Computed values

According to hybrid DFT (HSE06), K2SrZn2Se3S [P1] has a theoretical E_gap of 2.58 eV.
According to hybrid DFT (HSE06), Tl8Al [I4/mmm, tetragonal] (lattice parameters set to In8Al values) has a theoretical E_gap of 0.00 eV.
At the TPSSh level, NaInAsH [P63mc] shows a theoretical E_gap of 1.52 eV.
At the hybrid DFT (HSE06) level, LaY2O4I [P4/mmm, tetragonal] (lattice parameters set to LaBi2O4I values) shows a theoretical E_gap of 3.50 eV.
At the DD-r2SCANH level, CS14 [R-3m, rhombohedral] shows a theoretical E_gap of 4.17 eV.
According to DFT (PBEsol), Fe5CoRh2 [I4/mmm] (-2.25% biaxial strain in the (001) plane) has a theoretical E_gap of 0.00 eV.
According to B1WC, SiH3F2NOS [P-1, triclinic] (at 0.5 GPa) has a theoretical E_gap of 7.02 eV.
At the DFT (PBEsol) level, PdGa5 [I4/mcm, tetragonal] (+6.75% shear, axes [110] and [001]) shows a theoretical E_gap of 0.00 eV. Experimentally, unstrained PdGa5 (I4/mcm) has a band gap of 0 eV (a metal, no gap).